Computed values

formula	space group	case	lab value	theory	remark	result
Ba2SnGe	Amm2, orthorhombic	-	-	GGA-PBEsol	-	volume per atom 34.9 A^3/atom
Ga2AlN2As	Cm, monoclinic	-	-	HSE	-	E_form -0.51 eV per atom
KAg3HfSe4	P-43m, cubic	-	-	r²SCAN	-	calculated density 5.228 g/cm³; mean NN distance 2.649 Å; lattice constant a 6.481 Å; mean distance d_avg of the 4 nearest atoms from the Hf site 2.514 Å
CdBe2STe2	C222, orthorhombic	-	-	HSE	-	computed electronic band gap 0.84 eV
LaGaAl	P-6m2, hexagonal	-	-	r²SCAN	-	DOS within ~0.2 eV of E_F 0.506 states/eV per atom; avg. Fermi velocity v_F 4.923 10⁵ m/s; free-carrier plasma energy averaged over all directions 3.784 eV; free-carrier plasma energy in the ab plane 3.976 eV; bare c-axis plasma frequency ω_p,c 3.366 eV; direction-averaged resistivity scaling figure of merit (ρ_0λ) 18.12 10⁻¹⁶ Ω m²
LiAlS2	P-3m1, trigonal	-	-	SCAN+rVV10	-	electron band mass 0.43 m_e
MgPb2ZnTe4	R3m	on the lattice of MgHg2ZnTe4	-	HSE	-	computed smallest direct gap 1.434 eV
C5H3ClN2O2	P1, triclinic	-	-	HSE06+D3(BJ)	-	lowest zone-center optical phonon frequency (negative if imaginary) 55.94 cm^-1
ScAg5	P-62m, hexagonal	-	-	r²SCAN	-	volume per atom 17.8 A^3/atom
CdSnGeO2Br2	Cm	-	-	r²SCAN	doubtful: it includes the strain energy of another functional's geometry	E_form -1.17 eV per atom
Gd3ScS	Pm-3m, cubic	-	-	optB86b-vdW+U	-	DOS within ~0.2 eV of E_F 1.360 states/eV per atom; degree of spin polarisation around E_F -10.94 %; highest spin moment of any atom 7.016 μ_B
Ba4MgZn	P4/mmm	-	-	GGA-PBEsol	-	volume per atom 43.0 A^3/atom
beta-GaS	-	+3.38% shear strain between [1-100] and [11-20]	unstrained GaS (layered hexagonal, P63/mmc): highest zone-centre phonon 359 cm⁻¹ (Raman spectroscopy)	DFT-LDA	without LO-TO splitting	top zone-centre optical mode 376 cm^-1
VMo3	Fm-3m	-	-	HSE	doubtful: it includes the strain energy of another functional's geometry	E_form -0.11 eV per atom
LaZrTaO6	P42nm, tetragonal	-	-	r²SCAN+rVV10	-	volume per atom 13.8 A^3/atom
Mg2ZrPt3	P4/mmm, tetragonal	-	-	GGA-PBEsol	-	bulk resistivity at room temperature 15.2 μΩ cm
CdAs2	I4122	-3% biaxial strain in the (110) plane	-	optPBE-vdW	-	lowest zone-center optical phonon frequency (negative if imaginary) 39.22 cm^-1
Ba2SrZr3O9	P3m1, trigonal	-	-	DSH	-	computed smallest direct gap 6.264 eV
AlNbO4	I-4m2, tetragonal	+1% biaxial strain in the (001) plane	-	GGA-PBEsol	-	volume per atom 11.5 A^3/atom
FeSi-type RuSi	P213	+0.75% biaxial strain in the (001) plane	unstrained RuSi (P213): band gap 0.31 eV (activated resistivity)	HSE12s	-	computed electronic band gap 0.69 eV
CsSrAlI6	P312, trigonal	-	-	TASK	doubtful	electron band mass 1.54 m_e
TaWMo2As4	Amm2, orthorhombic	-	-	r²SCAN	-	E_form -0.27 eV per atom
double perovskite Sr2AlTaO6	-	-	-	GGA-PBEsol	-	computed smallest direct gap 3.586 eV
Ag3BiSe4	P-43m, cubic	-	-	SevenNet-l3i5 (machine-learned potential)	without LO-TO splitting	top zone-centre optical mode 162 cm^-1
In3Al2P4N	Imm2	-	-	DSH+SOC	-	computed smallest direct gap 1.485 eV
Hg2SeS	P1, triclinic	-	-	r²SCAN	-	computed electronic band gap 1.42 eV
Ti3Ge	Pm-3m, cubic	-	-	HISS	-	DOS within ~0.2 eV of E_F 0.662 states/eV per atom; Hill-averaged shear modulus G_H 75.48 GPa; Young's modulus (Voigt–Reuss–Hill average) 192.1 GPa; stiffness matrix element C11 193.8 GPa; stiffness matrix element C12 113.4 GPa; stiffness matrix element C13 114.8 GPa
K2CoO2F	P-3m1, trigonal	-	-	HSE	without LO-TO splitting	top zone-centre optical mode 592 cm^-1
Sr3In	P4/mmm	-	-	GGA-PBEsol	-	lowest zone-center optical phonon frequency (negative if imaginary) 54.25 cm^-1; phonon resistivity ρ_ph perpendicular to c at T = 300 K 38.56 μΩ cm; ρ_c (phonon-limited, 300 K) 40.33 μΩ cm; total EPC strength λ 0.314; average distance an electron travels between collisions at 300 K 6.754 nm
Zr2TaC3	P-3m1, trigonal	-	-	WC	-	DOS within ~0.2 eV of E_F 0.254 states/eV per atom
HfFe4Au	F-43m, cubic	-	-	GGA-PBEsol	-	bulk elastic modulus 192 GPa
W3Ta8Mo	Immm, orthorhombic	at 16 GPa	-	HSE	without LO-TO splitting	top zone-centre optical mode 242 cm^-1